K3SeO4H (space group P-43m); HSE06; calculated smallest direct gap 4.839 eV
CrGa2Se4 (space group P-3m1), on the lattice of CrGa2S4; PBEsol+DMFT; calculated band gap 0.00 eV
MgTiAuPd (space group F-43m); HSE06; density of states within about 0.2 eV of the Fermi level 0.559 states/eV per atom; mean Fermi velocity 5.582 10⁵ m/s
wurtzite indium phosphide (space group P63mc); TPSS; volume 26.3 Å³ per atom [lab value: InP (F-43m): volume 25.27 Å³/atom (diffraction)]